Within DFT (PBEsol), rock salt SnTe in Fm-3m, #225 (-1% biaxial strain in the (001) plane) is found to have a mean atomic volume of 30 A^3/atom. As measured, unstrained SnTe (Fm-3m) has a volume of 31.55 Å³/atom (diffraction). orthorhombic AgGaS$_2$ in Amm2, #38 was studied in PET-OMAD-S (machine-learned potential), where its formation enthalpy equals -0.4 eV/atom. Experiment gives AgGaS2 (I-42d) a formation enthalpy of -302.8 kJ/mol (298 K, EMF). Within HSE06@PBE, monoclinic Cd4SSeTe2 in #6 is found to have a theoretical lowest direct band-gap energy E$_{dir}$ of 0.858 eV. Within r2SCAN+rVV10, orthorhombic TaNb$_2$N$_3$ in Immm, #71 (at 6 GPa) is found to have a DOS near E$_F$ (about ±0.2 eV) of 0.430 states/eV per atom. Within DFT (PBE), rhombohedral InBN$_2$ in R3m, #160 (at 4 GPa) is found to have a ΔV/V of -2.416 %. Within DFT (PBEsol), tetragonal InPb$_4$Te$_5$ in I4/mmm, #139 (-3% uniaxial strain along [100]) is found to have an E$_{strain}$ of 4.203 meV/atom and an applied uniaxial stress (σ > 0 for tension) of -1.406 GPa. Within DFT (PBEsol), tetragonal SrScB$_4$C$_4$ in P4/m, #83 (-3% uniaxial strain along [110], other dimensions held) is found to have a DOS near E$_F$ (about ±0.2 eV) of 0.118 states/eV per atom, an E$_{strain}$ of 15.50 meV/atom and an applied uniaxial stress (σ > 0 for tension) of -16.39 GPa. Within DFT-LDA, a sheet of C is found to have a min. optical phonon freq. at Γ (imag. as negative) of 835.1 1/cm. hexagonal InGaS$_2$ in P6$_3$mc, #186 was studied in DFT-LDA, where its hole effective mass (harmonic mean over directions) equals 0.254 m_e. Within DFT (PBE), trigonal Cd$_6$S$_3$Se$_2$Te in P3m1, #156 is found to have an a of 4.337 Å, a lattice constant c of 21.30 Å, a density ρ of 5.054 g cm⁻³ and an average distance from each atom to its closest neighbor of 2.622 Å. trigonal WReS$_3$Te in P3m1, #156 was studied in DFT-LDA, where its total magnetic moment per atom equals 0.0 μ_B/atom. Within BLYP, α-quartz SiO$_2$ in P3$_2$21, #154 is found to have a formation enthalpy of -2.9 eV/atom. Measurements on it find a formation enthalpy of -911 kJ/mol (α-quartz, 298 K). trigonal TaSi$_2$CGe$_2$ in P3m1, #156 was studied in DFT (r2SCAN), where its theoretical band gap equals 0.0 eV. monoclinic MgHg$_3$Te$_4$ in Pm, #6 was studied in DFT (PBE) (remark: doubtful: it includes the strain energy of another functional's geometry), where its formation enthalpy equals -0.3 eV/atom. trigonal Ta$_2$Mo$_2$Se$_5$Te$_3$ in P3m1, #156 was studied in DFT (PBE), where its largest on-site spin moment equals 0.000 μB. Within PET-OMat-S (machine-learned potential), zinc-blende InP in F-43m (-2.25% uniaxial strain along [110]) is found to have a min. optical phonon freq. at Γ (imag. as negative) of 285.6 1/cm. Within MACE-MPA-0 (machine-learned potential), Heusler MnFe$_2$Si (-1.2% uniaxial strain along [111]) is found to have a mean atomic volume of 11 A^3/atom. In experiments on unstrained MnFe2Si (Fm-3m), the volume is 10.92 Å³/atom (diffraction). Within SevenNet-l3i5+D3(BJ) (machine-learned potential), 2H-SiC in P63mc (started as wurtzite) is found to have an incompressibility of 223 GPa. In experiments on SiC (phase not stated), the bulk modulus is 224 GPa. RbKH4N2 in Pm was studied in PBE0, where its theoretical band gap equals 4.4 eV. Li2Cr3NbO8 in R-3m was studied in DFT (PBE) (remark: not the ground state), where its total magnetic moment per atom equals 0.6 μ_B/atom. InGa2PAs2 in Imm2 was studied in HSE06@PBE, where its theoretical lowest direct band-gap energy E$_{dir}$ equals 1.230 eV. orthorhombic CaCdS$_2$O$_8$ in Amm2, #38 was studied in DFT (PBEsol) (remark: doubtful), where its hole effective mass (harmonic mean over directions) equals 3.362 m_e. KSbO3 in R-3 (+4.5% shear strain between [0001] and [11-20]) was studied in HSE06+D3(BJ)-ATM, where its theoretical band gap equals 4.2 eV. An isolated sheet of PbPtSe$_4$ (on the lattice of SnPtSe4) was studied in BLYP (remark: doubtful: the gap is so narrow that the bands may be crossed or inverted), where its theoretical band gap equals 0.0 eV.